First-principles data

GaO5SrW in C2/c; GGA-PBEsol; volume 13.3 Å³ per atom
KIBr2 in R-3m; r²SCAN; volume 48.7 Å³ per atom
HfO3Pb in P21/m; GGA-PBEsol; volume 14.8 Å³ per atom [experiment: HfO3Pb (Pbam): volume = 13.97 Å³/atom (diffraction)]
Fe4NiPt3 in I4/mmm; EAM (force field); volume 12.3 Å³ per atom
Bi2F8Fe in C2/m; GGA-PBEsol; volume 14.4 Å³ per atom
AsIMg4Se2 in I-4; PET-OMat-S (machine-learned potential); volume 29.4 Å³ per atom
AlAs2InORb2 in P1; GGA-PBEsol; volume 25.4 Å³ per atom
MgTi2Ir2 in P4/mbm; MACE-MPA-0 (machine-learned potential); volume 16.3 Å³ per atom
Mo3S2Se4TaTe2 in Cm; rVV10; volume 22.4 Å³ per atom
CoHfSi3 in Cmmm; SevenNet-l3i5 (machine-learned potential); volume 14.6 Å³ per atom
PRbZn in P63/mmc; HSE; volume 26.6 Å³ per atom
ordered In0.5Al0.5As0.5Sb0.5 in Pmn21; GGA-PBEsol; volume 28.5 Å³ per atom
NbMnNiAl in F-43m; r²SCAN; volume 13.2 Å³ per atom
Ta3NbSn8 in P422; GGA-PBEsol; volume 21.8 Å³ per atom
Ca4InSb in P4/mmm; GGA-PBEsol; volume 34.7 Å³ per atom
RhCoZnSn in F-43m; SevenNet-0 (machine-learned potential); volume 14.6 Å³ per atom